compound; space group; method; bulk modulus [GPa]; expt.
MnF2; C2/m; r2SCAN+U; 95; MnF2 (P42/mnm): bulk modulus = 88 GPa